First-principles data

Calculations on Mn3SiO8 [C2/c, No. 15] with r²SCAN+U yield a maximum magnetic moment on an individual atom of 2.53 Bohr magnetons, a magnetization of 0.00 T and an energy of the lowest non-ferromagnetic order relative to the ferromagnetic state of -14 meV per magnetic atom.
With r2SCAN meta-GGA, we obtain for intermetallic Fe3Pt [Fm-3m, No. 225] a maximum magnetic moment on an individual atom of 3.15 Bohr magnetons, a magnetization of 2.11 T, an absolute value of the spin polarization at E_F of 54 % and an energy of the lowest non-ferromagnetic order relative to the ferromagnetic state of 193 meV per magnetic atom. When Fe3Pt (Cu3Au type, Pm-3m) is measured, the saturation moment per atom is 2.24 μB (0 K, ordered state). When Fe3Pt (Pm-3m) is measured, the ordered moment is 2.7 μB (for Fe).
Calculations on niobium copper boride (Nb5CuB3) [I4/mcm, No. 140] with r2SCAN meta-GGA (remark: the magnetic order is undecided) yield a maximum magnetic moment on an individual atom of 0.08 Bohr magnetons, a magnetization of 0.04 T, an absolute value of the spin polarization at E_F of 7 % and an energy of the lowest non-ferromagnetic order relative to the ferromagnetic state of 0.0 meV per magnetic atom.
Calculations on Ti4RuGe [P-3m1] with r2SCAN meta-GGA (remark: the magnetic order is undecided) yield a maximum magnetic moment on an individual atom of 0.99 Bohr magnetons, a magnetization of 0.00 T, an absolute value of the spin polarization at E_F of 0.00 % and an energy of the lowest non-ferromagnetic order relative to the ferromagnetic state of -2 meV per magnetic atom.